{"formula": "NbCl4", "sg": "C2/m", "case": "at 2 GPa", "xc": "PBE+D3(BJ)", "volume [Å³/atom]": 22, "measured": "NbCl4 (C2/m) at ambient pressure: volume = 24.57 Å³/atom (diffraction)"}
{"formula": "Ce3Hg", "sg": "I4/mmm", "xc": "GGA-PBEsol", "net magnetic moment [μB/atom]": 0.3}
{"formula": "1T-SnSe2", "xc": "DFT-LDA", "computed band gap [eV]": 0.2, "measured": "band gap = 1.31 eV (indirect absorption edge at 5-300 K)"}
{"formula": "Cu2AlGaS4", "sg": "I-4", "xc": "GGA-PBE", "remark": "doubtful", "static dielectric constant": 10}